First-principles data

InSe4V (Pmn21) / PBE+D3(BJ) / longest V–X distance (X = first-shell neighbor) 2.548 angstrom
B20 MnSi, +2% uniaxial strain along [110] / DFT-PBE / magnetic moment per atom 0.49 μB/atom [experiment: unstrained MnSi (cubic B20, P213): saturation moment per atom = 0.2 μB (single crystal, SQUID magnetometry)]
EuAg3Au2 (Cmmm) / SevenNet-0 (machine-learned potential) / average volume per atom 21.8 A^3/atom
ordered Ta0.5Nb1.5VN3 (P3m1), +1.5% biaxial strain in the (0001) plane, other dimensions held / SCAN / mean density of states in a window of roughly ±0.4 eV centred on E_F 0.160 states/eV per atom
Mg3SSeTe (P3m1) / revPBE+D3(BJ) / calculated E_g (direct) 1.725 eV
BiCaReSb (I4/mmm) / DFT-PBE / mean density of states in a window of roughly ±0.2 eV centred on E_F 0.692 states/eV per atom
MoPtS4 (P-6m2) / DFT (LDA) / ΔE_f -0.47 eV/atom
CoAgCu2 (C2/m), +2% biaxial strain in the (001) plane / DFT (LDA) / mean density of states in a window of roughly ±0.2 eV centred on E_F 1.027 states/eV per atom / mean Fermi speed 2.611 10⁵ m/s / near-E_F spin polarization -66.76 % / largest local magnetic moment (spin contribution) 1.534 μ_B
ordered Ga0.5Sc0.5N (C2/m) / DFT-PBEsol / average nearest-neighbor distance at the 6-coordinate Ga site 2.161 angstrom
In2N4ScY (R-3m) / DFT-PBEsol / lowest zone-center optical phonon frequency (negative if imaginary) 85.33 cm-1 / mean electronic dielectric constant ε_∞ 9.045 / orientationally averaged refractive index in the long-wavelength limit 3.007 / birefringence (n_e − n_o) -0.099
InGaP2 (P3m1) / PET-OMat-S (machine-learned potential) / average volume per atom 23.6 A^3/atom
MoNTi (C2) / optB86b-vdW / mean density of states in a window of roughly ±0.4 eV centred on E_F 0.605 states/eV per atom